Simulation summary

* In3GaSe3S in P3m1, +1.2% biaxial strain in the (0001) plane: PBEsol+D3 calculated minimum direct energy gap 0.178 eV
* CsLiSnN2 in P-4m2, No. 115, (001) biaxial strain, ε = +1%: PBE0@PBE calculated minimum direct energy gap 2.415 eV
* SnMoS4 in P-6m2, No. 187, (0001) biaxial strain, ε = -1.2%: PBEsol0 calculated minimum direct energy gap 2.536 eV
* Sr2TeSeO6 in Pm, No. 6: PBE0@PBE calculated minimum direct energy gap 4.715 eV
* SrCaF4 in P4/mmm, No. 123: r2SCAN+D3(BJ) calculated minimum direct energy gap 7.443 eV
* NaAg2PS4 in I-42m, No. 121, uniaxial strain ∥ [001]: -3.6%: HSE06@PBE calculated minimum direct energy gap 3.217 eV
* BN (boron nitride), atomically thin sheet: PBE0@PBE calculated minimum direct energy gap 6.827 eV
* LaYTa2O8 in C2, No. 5: HSE06@PBE calculated minimum direct energy gap 6.066 eV
* Au2WS4 in P-42m, No. 111, +3% strain along [110], no Poisson relaxation: PBE0@PBE calculated minimum direct energy gap 2.436 eV
* La2O3 (lanthanum(III) oxide) in P-3m1, No. 164, in the Y2O3 lattice: HSE06@PBE calculated minimum direct energy gap 5.524 eV; vs measured: La2O3 (C-form, Ia-3): optical gap = 5.6 eV (film, onset of strong absorption, UV absorption edge)
* rutile TiO2 in P42/mnm, +3% biaxial strain in the (100) plane: DFT-PBE calculated minimum direct energy gap 1.877 eV; vs measured: unstrained TiO2 (rutile, P42/mnm): smallest direct gap = 3.2 eV
* K2NiF4-type Ca2SiO4 in I4/mmm: HSE06@PBE calculated minimum direct energy gap 7.183 eV
* MgCd2Te3 in P3m1, No. 156: DFT-PBEsol calculated minimum direct energy gap 1.043 eV
* In2GeSiO7 in Cm, No. 8, (001) biaxial strain, ε = -1%: DFT-PBEsol calculated minimum direct energy gap 2.681 eV
* SnGe3S4 in Pm, No. 6: rev-vdW-DF2 calculated minimum direct energy gap 1.191 eV; vs measured: Ge0.75Sn0.25S (Pnma): smallest direct gap = 1.43 eV (nanostructure, diffuse reflectance)
* InTaO3 in R32, No. 155: HSEsol calculated minimum direct energy gap 0.245 eV